Formula; Space group; System; expt.; Theory; Volume per atom [A^3/atom]
oP10-FeB4; -; -; volume 7.28 Å³/atom (diffraction); WC; 7.1
WMo2ReSe8; P-6m2; +2% biaxial strain in the (0001) plane; -; PBE+D3(BJ); 20.1
TaVSe5; I4mm; -; -; rev-vdW-DF2; 37.1
paraelectric LiNbO3; R-3c; +1.5% biaxial strain in the (11-20) plane; unstrained LiNbO3 (R-3c): volume 10.29 Å³/atom (diffraction); PET-OMat-S (machine-learned potential); 11.3